Simulation summary

PBE run on TaNb2C3 [Immm], -3.6% biaxial strain in the (100) plane, other dimensions held finished: mean distance to the closest neighbouring atom = 2.160 Å, shortest Nb–neighbor distance in the first coordination shell = 2.160 Å, distance from Nb to its farthest first-shell neighbor = 2.209 Å
PET-MAD-S 1.6 (machine-learned potential) run on AuCuIn [Cmcm], -2% biaxial strain in the (001) plane finished: E(ε) − E(0) = 5.072 meV/atom, mean in-plane stress σ∥ (positive = tensile) = -2.477 GPa
PET-MAD-S 1.6 (machine-learned potential) run on ThGa [Pnma], +1.5% uniaxial strain along [001] finished: V/N = 25 Å³ per atom [experiment: unstrained ThGa (Pnma): volume = 25.58 Å³/atom (diffraction)]
PBEsol run on Li2SbNbO6 [R-3], +1% [11-20] uniaxial strain finished: mean ε_trans = -0.223 %